Calculated properties

At the DFT (PBEsol) level, As substituting for S in a sheet of Al2SeS (1 in 8) shows a calculated largest energy gap near the Fermi level of 1.168 eV and a calculated highest occupied to lowest unoccupied eigenvalue gap of 0.322 eV.
According to r2SCAN+SOC, rhombohedral NbTi2Hf2N5 in R3m (remark: doubtful: it includes the strain energy of another functional's geometry) has a formation enthalpy of -1.75 eV per atom.
According to PBE+D3(BJ), a sheet of trigonal ZrSSe in P3m1 (5 monolayers) has an average nearest-neighbor distance of 2.600 Å, a thickness between the outermost atoms of 26.63 Å and an average layer spacing d_avg of 5.893 Å.
According to DFT (r2SCAN), the (10-10) facet of rhombohedral NiRu in R-3m (t_film = 6.0 Å) has a work function φ of 4.78 eV.
According to DFT (PBEsol), the (100) facet of monoclinic ordered Hf0.5Zr0.5O2 in P2_1 (t_film = 15.3 Å) has an E_vac − E_CBM of 3.86 eV.
According to DFT (PBE), a (001) film of NiSi (about 8 Å thick, with Al for the outermost Si) has an average nearest-neighbor distance of 2.283 Å, a thickness between the outermost atoms of 7.234 Å and a distance from a substituent to the closest unsubstituted atom of the slab of 2.338 Å.
According to DFT (PBEsol), monoclinic Li2Pt3 in C2/m has a mean atomic volume of 13.8 Å3/atom.
According to DFT (PBEsol), monoclinic CdNa8Sb3 in Cm (intermediate pair configuration) (remark: doubtful) has a pair association energy (negative favors association) of -0.112 eV.
According to vdW-DF2, the (10-10) facet of trigonal Sn2CdNi in P-3m1 (t_film = 3.7 Å) has a surface energy σ of 0.53 J/m^2.
At the r2SCAN+rVV10 level, LiCr3O8 in Pnnm (remark: not the ground state) shows a largest local spin magnetic moment μ_spin of 2.299 μB.
According to PET-OMat-S (machine-learned potential), trigonal ordered CdSe0.5Te0.5 in P3m1 has an arithmetic mean of the Voigt and Reuss shear moduli of 13.72 GPa, a modulus of elasticity (Hill average) of 36.80 GPa, a second-order elastic constant C11 of 58.19 GPa, a second-order elastic constant C12 of 31.64 GPa, a second-order elastic constant C13 of 25.69 GPa and a second-order elastic constant C33 of 65.40 GPa.
According to rVV10, a sheet of CdFeBr4 in C2/m (1 layer) has a net magnetization of 0.67 μB/atom.
Measurements on bulk SiO2 (P42/mnm) find an optical gap of 8.75 eV (single crystal, 290 K, optical absorption threshold). According to PBE0@PBE, the (0001) facet of quartz (SiO2) in P3_221 (t_film = 9.1 Å) has a calculated lowest direct band-gap energy E_dir of 6.473 eV.
At the DFT (PBEsol) level, the (111) facet of face-centered cubic Pd (t_film = 4.5 Å) shows an average nearest-neighbor distance of 2.741 Å, a film thickness (nucleus to nucleus) of 2.252 Å and a shortest interatomic distance of 2.741 Å.
According to PET-OMat-S (machine-learned potential), the (11-20) surface of gamma-MoC in P-6m2 (7.2 Å film) has a surface energy σ of 3.46 J/m^2.
At the DFT (PBE) level, trigonal InBN2 in P3m1 shows a calculated E_g of 0.77 eV.
According to DFT-LDA, a sheet of Bi2InSbTe3Se3 in Cm (1 layer) (remark: doubtful) has an E_vac − E_CBM of 4.95 eV.
At the rSCAN level, a neutral Ge-on-Pd antisite in Heusler LiPd2Ge in Fm-3m (32-atom cell) shows a density of states within about 0.4 eV of the Fermi energy of 0.344 states/eV per atom.
At the DFT (PBE) level, the (100) facet of tetragonal Pd2CaP2 in I4/mmm (t_film = 8.2 Å) shows a work function φ of 3.85 eV.
At the DFT (PBE) level, monoclinic Sc4YN5 in C2/m shows a lowest optical phonon frequency at Γ (imaginary shown as negative) of 174.1 cm-1.
According to DFT (PBEsol), F replacing O in rutile-type RuO2 (6.25% F doping) has a length of lattice vector a of 4.481 Å, a lattice constant c of 3.104 Å, an avg. dopant–NN distance (3 neighbors) of 2.079 Å and a change in cell volume per atom of 0.932 %.
According to PET-MAD-S 1.6 (machine-learned potential), the (11-20) facet of rhombohedral AlGaIn2N4 in R3m (t_film = 6.7 Å) has a surface energy σ of 1.47 J/m^2.
According to DFT (PBEsol), the (11-20) facet of hexagonal Nb2Al in P6_3/mmc (t_film = 9.3 Å) has a work function φ of 4.62 eV.
At the DFT (r2SCAN) level, the neutral C interstitial in monoclinic PtNi3Si4 in Pm (simulation box of 32 atoms) shows a maximum atomic displacement in the host lattice of 0.239 Å.